Calculated properties

compound; space group; case; method; remark; result; measured
Zr3AlN; Cmcm; -; optB88-vdW; -; density of states within about 0.2 eV of the Fermi energy 0.624 states/eV per atom; -
ScCsCl₄; #137; +2% equibiaxial strain in (001), other strain components zero; DFT (PBEsol); -; calculated band gap 4.60 eV; -
Ir₂Sr₃O₇; #68; -2% strain applied along the [100] axis; DFT (r2SCAN); -; "cell parameter a 5.392 angstrom; b lattice parameter 21.02 angstrom; lattice parameter c 5.566 angstrom; crystal density 7.993 g/cm³; ⟨d_NN⟩ 2.116 angstrom; shortest O nearest-neighbour distance 1.992 angstrom"; Ir2Sr3O7 (orthorhombic Ruddlesden-Popper n=2, Bbeb, Ccce): a = 5.511, b = 5.512, c = 20.883 Å (single crystal, 295 K, Bbeb setting, synchrotron single-crystal x-ray diffraction, on the paper's own axes)
Ge-III; -; [110] axis strained by +2.4%, remaining dimensions unchanged; DFT (PBE); without LO-TO splitting; highest-frequency Γ mode without LO–TO splitting 262 cm⁻¹; unstrained Ge (diamond, Fd-3m): highest zone-centre phonon = 300.6 cm⁻¹ (Raman)